DFT results

[DFT-PBE] Co2PtSi6 [P-3m1] (remark: doubtful: it includes the strain energy of another functional's geometry): E_f = -0.45 eV atom⁻¹
[SevenNet-0 (machine-learned potential)] W2MoGe3Si3 [Cm], +1.5% uniaxial strain along [001], other dimensions held: ΔE vs. the undeformed cell = 2.511 meV per atom, applied uniaxial stress (σ > 0 for tension) = 3.586 GPa
[HSEsol] Na3CuCl4 [P-43m]: computed bandgap = 3.55 eV
[RPBE] Rb2N2O3S3 [Pm] (remark: doubtful: it includes the strain energy of another functional's geometry): E_f = -0.34 eV atom⁻¹
[DFT (LDA)] PbBiFeTiO6 [Imm2], -1.5% biaxial strain in the (100) plane: computed bandgap = 0.64 eV
[PBE+D3(BJ)] InCuF2Cl2 [P4mm], in the LuCuF2Cl2 lattice: N(E) within ~0.2 eV of EF = 0.239 states/eV per atom
[AM05] MgZnO2 [P3m1]: V/N = 12.0 Å³ per atom
[r2SCAN+rVV10] HfPtS2Se2 [P2/m], +3.38% shear strain between [001] and [010]: computed minimum direct band gap = 0.936 eV
[MACE-MPA-0 (machine-learned potential)] ferroelectric LiNbO3 [R3c]: V/N = 11.2 Å³ per atom [experiment: volume 10.62 Å³/atom (293 K, diffraction)]
[GW (G0W0 from PBE)] SrFI [P4/nmm]: computed minimum direct band gap = 6.557 eV
[DFT-PBEsol] CdZn3S2Se2 [R3m], +1.2% equibiaxial strain in (11-20): computed minimum direct band gap = 1.075 eV
[DFT (r2SCAN)] TeSe3 [Fmmm]: V/N = 25.2 Å³ per atom
[DFT-PBEsol] W2MoS6, nanosheet, +1.6% in-plane uniaxial strain perpendicular to the shortest lattice vector: ΔE vs. the undeformed cell = 2.927 meV per atom, in-plane uniaxial stress (+ tensile, − compressive) = 2.189 N/m
[DFT (LDA)] WZrS3Se, nanosheet (remark: doubtful): work function Φ = 6.00 eV
[DFT (r2SCAN)] HfTiNbN3 [P3m1] (remark: doubtful: it includes the strain energy of another functional's geometry): E_f = -1.71 eV atom⁻¹
[DFT-PBEsol] Mo2CoNiSi2 [R-3m], +1% equibiaxial strain in (0001): V/N = 14.3 Å³ per atom
[MACE-MPA-0 (machine-learned potential)] CrNi2B3 [Amm2]: lowest Γ-point phonon frequency excluding acoustic modes (imaginary reported as negative) = 125.9 1/cm
[revPBE] GeSiO4 [F-43m]: V/N = 19.9 Å³ per atom
[hybrid DFT (HSE06)] SrO2 [Fm-3m], at 4 GPa: computed bandgap = 0.00 eV
[MACE-MPA-0+D3(BJ) (machine-learned potential)] NaLaZr2O6 [Imm2]: V/N = 13.6 Å³ per atom
[DFT-PBEsol] Sc2Nb2AuCu [Cm]: minimum distance from Au to its nearest neighbors = 2.779 Å, maximum first-shell Au–neighbour separation r_max = 3.196 Å
[DFT (LDA)] LaSc2S4I [P4/mmm], -3% strain along the [100] axis, no transverse cell relaxation: ΔE vs. the undeformed cell = 7.591 meV per atom, applied uniaxial stress (σ > 0 for tension) = -2.763 GPa
[DFT-PBE] La2LuScO6 [Pm] (remark: doubtful): orientationally averaged effective hole mass (harmonic average) = 2.165 m_e
[DFT-PBEsol] In5As3Sb2 [I-4m2], -2.4% equibiaxial strain in (001): a-axis lattice constant = 4.334 Å, c-axis lattice parameter = 31.99 Å, mass density = 5.761 g/cm^3, mean nearest-neighbor separation = 2.681 Å, minimum distance from Sb to its nearest neighbors = 2.771 Å, maximum first-shell Sb–neighbour separation r_max = 2.774 Å
[revTPSS] PbCaFeBiO6 [F-43m]: net magnetic moment μ = 0.29 μB/atom
[DFT-PBE] In3GaN4 [C2/m], -1.6% equibiaxial strain in (001) (remark: doubtful): orientationally averaged effective hole mass (harmonic average) = 0.873 m_e
[SevenNet-l3i5 (machine-learned potential)] Sr2MnAlO6 [P4/mmm]: K0 = 140 GPa
[DFT-PBE] HfSnGe2O8 [Cm]: E_f = -1.99 eV atom⁻¹
[DFT (r2SCAN)] Fe3Pt4Ni5 [Pmmm], -1.2% [001] uniaxial strain: N(E) within ~0.4 eV of EF = 0.625 states/eV per atom, spin polarisation of the electronic states near the Fermi level = -52.46 %, highest spin moment of any atom = 3.355 Bohr magnetons
[PET-MAD-S 1.6 (machine-learned potential)] AuCu3-type YIn3 [Pm-3m] (remark: without LO-TO splitting): maximum zone-center phonon frequency (no LO-TO splitting) = 163 1/cm
[PET-OMat-S (machine-learned potential)] B3Al3N4P2 [Cm] (remark: without LO-TO splitting): maximum zone-center phonon frequency (no LO-TO splitting) = 1176 1/cm
[DFT (r2SCAN)] KScPb2O6 [Amm2]: E_f = -1.63 eV atom⁻¹